PET-MAD-S 1.6 (machine-learned potential) gives Hf3Ti2NbN6 (Amm2) (+4.5% uniaxial strain along [100]) an average volume per atom of 11.3 Å3/atom. SevenNet-l3i5 (machine-learned potential) gives hcp ruthenium (P6$_{3}$/mmc, no. 194) an average volume per atom of 13.9 Å3/atom. In experiments on it, the volume is 13.55 Å³/atom (diffraction). PBEsol predicts that cubic rubidium hexafluoromanganate(IV) has an average volume per atom of 16.8 Å3/atom. In the lab, Rb2MnF6 (Fm-3m) shows a volume of 16.64 Å³/atom (diffraction). PBEsol predicts that Al$_{6}$FeMo (C2/m, no. 12) ((100) biaxial strain, ε = +1.2%) has an average volume per atom of 14.4 Å3/atom. PET-MAD-S 1.6 (machine-learned potential) gives CsCl-type AgMg an average volume per atom of 18.0 Å3/atom. When AgMg (Pm-3m) is measured, the volume is 17.64 Å³/atom (diffraction). rev-vdW-DF2 predicts that MoPtTe$_{4}$ (P$\bar{6}$m2, no. 187) ((0001) biaxial strain, ε = -1%) has an average volume per atom of 25.3 Å3/atom. revPBE gives AlIn$_{2}$P$_{2}$Sb (Imm2, no. 44) an average volume per atom of 28.3 Å3/atom. SevenNet-0 (machine-learned potential) predicts that monoclinic BeHgZn2Te4 (C2) ((001) in-plane biaxial strain of +2.4%) has an average volume per atom of 30.0 Å3/atom. PBE predicts that Al$_{2}$Si$_{2}$Sr (P$\bar{3}$m1, no. 164) has an average volume per atom of 22.9 Å3/atom. PBE+D3(BJ) gives S$_{2}$Te$_{2}$TiW (P$\bar{6}$m2, no. 187) (under 6 GPa pressure) an average volume per atom of 18.8 Å3/atom. PBEsol predicts that ordered Ga$_{0.5}$Al$_{0.5}$N (P4/mmm, no. 123) has an average volume per atom of 8.9 Å3/atom. PBE gives KS$_{2}$Y (R$\bar{3}$m, no. 166) an average volume per atom of 26.2 Å3/atom. As measured, it has a volume of 25.54 Å³/atom (293 K, diffraction). PET-OMAD-S (machine-learned potential) predicts that Hf$_{2}$NbZr (Pmm2, no. 25) has an average volume per atom of 20.9 Å3/atom. LDA gives Sc$_2$PCl (Fmmm) (external pressure of 6 GPa) an average volume per atom of 17.2 Å3/atom. MACE-MPA-0 (machine-learned potential) predicts that Co$_{2}$Si$_{2}$TaTi (Pmn2$_{1}$, no. 31) (under uniaxial strain of +0.5% in the [001] direction) has an average volume per atom of 13.2 Å3/atom. r²SCAN predicts that NbO$_{10}$TaV$_{2}$ (Pm, no. 6) ((100) biaxial strain, ε = -2.4%) has an average volume per atom of 12.8 Å3/atom.